Calculated properties

With r2SCAN meta-GGA, we obtain for Pd8Pt11Zn5 (space group P4/mmm, no. 123) a V/N of 14.7 Å³ per atom.

Experiment gives BiIO2Sr (Cmcm) a volume of 22.80 Å³/atom (diffraction). With r2SCAN meta-GGA, we obtain for BiIO2Sr (space group I4mm, no. 107) a V/N of 23.1 Å³ per atom.

With r2SCAN meta-GGA, we obtain for Hf2SSe (space group P-6m2, no. 187) a V/N of 18.2 Å³ per atom.

With r²SCAN+rVV10, we obtain for BaPb (space group Cmcm, no. 63) a V/N of 40.8 Å³ per atom.